Computed values

| Formula | Symmetry | Case | experiment | Functional | Remark | Highest Γ-point phonon frequency [1/cm] |
|---|---|---|---|---|---|---|
| Ti$_{3}$AlGe | Pm$\bar{3}$m | - | - | PBEsol | without LO-TO splitting | 496 |
| B$_{2}$NP | Amm2 | - | - | LDA | without LO-TO splitting | 1395 |
| HfTaVC2 | R3m | - | - | PET-OMAD-S (machine-learned potential) | without LO-TO splitting | 666 |
| fluorite-type cobalt disilicide | - | -0.75% uniaxial strain along [001] | - | GFN1-xTB (tight binding) | without LO-TO splitting | 339 |
| Ga2AlP3 | I-4m2 | - | - | PBEsol | without LO-TO splitting | 445 |
| griceite (lithium fluoride) | - | +0.5% biaxial strain in the (111) plane | unstrained LiF (Fm-3m): highest zone-centre phonon 305.2 cm⁻¹ | PBEsol | without LO-TO splitting | 308 |
| zincblende indium monophosphide | F$\bar{4}$3m | - | highest zone-centre phonon 304 cm⁻¹ (at room temperature, by Raman scattering, on a single crystal) | PBEsol | without LO-TO splitting | 295 |
| Ba2ZnWO6 | Fm-3m | at 8 GPa | Ba2ZnWO6 (Fm-3m) at ambient pressure: highest zone-centre phonon 822 cm⁻¹ (powder, Raman) | PBEsol | without LO-TO splitting | 855 |
| LaCu$_{2}$ | P6/mmm | at 5 GPa | - | PBEsol | without LO-TO splitting | 207 |
| CoCuAl$_{3}$ | P3m1 | - | - | PBEsol | without LO-TO splitting | 386 |
| TiMo | Pm$\bar{3}$m | - | - | revPBE | without LO-TO splitting | 233 |
| VWSi$_{4}$ | Cmmm | - | - | PET-OMat-S (machine-learned potential) | without LO-TO splitting | 417 |
| hexagonal close-packed elemental ruthenium | - | at 3 GPa | - | EAM (force field) | without LO-TO splitting | 314 |
| alpha-titanium | - | - | - | r²SCAN | without LO-TO splitting | 170 |
| ordered Al$_{0.5}$In$_{0.5}$Se | I4/mcm | - | - | PBEsol | without LO-TO splitting | 232 |
| NiCuGa | P3m1 | - | - | r²SCAN | without LO-TO splitting | 258 |